Simulation summary

HgMg2Te3 in No. 119 by r2SCAN+rVV10 → bulk elastic modulus 40 GPa
LaTa7O19 in Amm2 by r2SCAN → net spin moment 0.0 μB per atom
Zn2TeSe in R3m, (01-18) surface by r2SCAN+rVV10 → surface energy per unit area 0.5 J m⁻²
LiNiCr(PO4)2 in Cm by r2SCAN+U → net spin moment 0.0 μB per atom
Cu5S2Cl3 in No. 8 by r2SCAN → photon-energy span of the optically clear window above the lowest-lying plasmon mode 0.32 eV, hyperbolic bandwidth 0.08 eV, C* 4, lightness L* 32, CIELAB red–green component -2, CIELAB yellow-blue coordinate b* 4
TaIn3Se4 in No. 217 by B3LYP, of the electrons alone, at long wavelengths → birefringence Δn 0.000, n 2.592
SmErO3 in Pnma by HSE06 (remark: 4f levels left out) → calculated minimum direct energy gap 6.32 eV, calculated energy gap including spin-orbit interaction 6.29 eV
Ru3Ti2Sc in No. 123 by PBEsol → average volume per atom 15 Å^3/atom
HgCu2SiSe3S in No. 8 by Meep, on r2SCAN with the gap of HSE06 → 365 nm extinction ratio as a wire-grid polarizer 11.2 dB, wire-grid polarizer transmittance at 365 nm 79 %
Sb2S5 in P21212 by HSE06 → calculated energy band gap 2.3 eV
BaSnTe2 in R-3m, (10-14) surface by r2SCAN → surface energy per unit area 0.2 J m⁻²
ordered In0.5Ga0.5Te in No. 8 by HSE06+D3 → E_f -0.4 eV per atom
In2AgLa3Se8 in No. 122, temperature: 300 by Boltzmann equation in r2SCAN → average κL at room temperature (BTE, r2SCAN) 0.42 W/(m K), lowest directional κL at room temperature (r2SCAN, phonon BTE) 0.41 W/(m K), r2SCAN Boltzmann-transport lattice thermal conductivity anisotropy (highest/lowest direction) at room temperature 1.11, mean fractional phonon linewidth ⟨Γ/ω⟩ at room temperature from r²SCAN 5.5 %, proportion of the phonon thermal conductivity due to interband tunnelling at room temperature in r2SCAN 59 %
NbTaLi2O4 in No. 51, (100) surface plane by r2SCAN → surface energy per unit area 1.1 J m⁻²
CuCd2InS4 in I-4, (101) surface by r2SCAN+rVV10 → surface energy per unit area 0.8 J m⁻²
Ba4GeAs4 in P-43n, temperature: 300 by r2SCAN → largest principal value of the r2SCAN BTE lattice thermal conductivity tensor at room temperature 1.26 W/(m K), directionally averaged lattice thermal conductivity κl at room temperature for a monoisotopic composition (Peierls–Boltzmann equation, r2SCAN) 1.26 W/(m K), four-phonon scattering rate of heat-carrying phonons normalized to their total rate at room temperature (Boltzmann equation, r2SCAN functional) 2.9 %, mean free path above which phonons carry half of the heat at room temperature (Boltzmann transport, r²SCAN) 69.8 nm, lattice thermal conductivity along the a axis at room temperature from the Boltzmann transport equation with r2SCAN 1.26 W/(m K), b-axis lattice thermal conductivity at room temperature from the Boltzmann transport equation with r2SCAN 1.26 W/(m K)
δ-InNi by r2SCAN → E_f -0.1 eV per atom [measured: InNi (P6/mmm): formation enthalpy -47.3 kJ/mol (at 298 K)]
ThYSb2 in No. 141 by r2SCAN+rVV10 → calculated density 7.57 g/cm^3, ΔE vs. competing phases 7 meV per atom, cohesive energy (E_coh) 5.29 eV per atom, N(EF) 0.43 per eV per atom
FeNb11O12 in I4/mmm by r2SCAN+U → bulk elastic modulus 245 GPa
CdMg2As2 in No. 142 by r2SCAN → shear modulus 25 GPa, Young's modulus 66 GPa
CrMgNa2O4 in No. 7 by r2SCAN+U → bulk elastic modulus 72 GPa
rosiaite-type CaSb2O6 by r2SCAN → calculated density 5.23 g/cm^3, ΔE vs. competing phases -78 meV per atom, cohesive energy (E_coh) 4.76 eV per atom
Ta6O in No. 2, (001) surface plane by r2SCAN → surface energy per unit area 2.2 J m⁻²
Pd2B in No. 60 by r2SCAN → E_f -0.3 eV per atom
Y5LaCa2Te8 in No. 123 by r2SCAN+rVV10 → E_f -1.7 eV per atom
SrLa2C6 in P21 by HSE06 → calculated energy band gap 1.7 eV
Zn5Ba2O7 in No. 36 by r2SCAN → shear modulus 39 GPa, Young's modulus 103 GPa
LiSc4Ru3Rh3Sb4 in P-43m by r2SCAN+rVV10 (remark: the magnetic order is undecided) → largest atomic magnetic moment 0.21 μB, magnetisation μ0M 0.04 T, magnitude of the spin polarisation of the Fermi-level density of states 57 %, energy by which FM order is favored over the best competing order 0.0 meV per magnetic atom
AuAgLi2S2 in No. 12 by r2SCANh → net spin moment 0.0 μB per atom
Zn2HgCu2Si2Te8 in No. 81, temperature: 600, bands: hse06, carriers: holes, doping: 19 by AMSET without the carriers' screening of phonons (r2SCAN's bands fitted to HSE06's, with spin-orbit coupling) → S (AMSET, p = 10¹⁹ cm⁻³, T = 600 K) 368 μV/K, AMSET power factor S²σ at optimal hole doping at 600 K 13.7 μW/(cm K²), doping-optimised p-type AMSET power factor along the most favourable axis at 600 K 16.8 μW/(cm K²), thermoelectric power factor (PF) anisotropy ratio, best/worst axis, with hole doping optimized for the best axis (AMSET, T = 600 K) 2.3, ZT_max (p-type, T = 600 K, κph assumed) 0.59
Ti4N3 in No. 65, spin-orbit: if heavy by linear response in r2SCAN → electron-phonon coupling constant λ 0.45
cubic Sc2O3 by r2SCAN0, of the electrons alone, at long wavelengths → birefringence Δn 0.000, n 1.939 [measured: refractive index 1.91]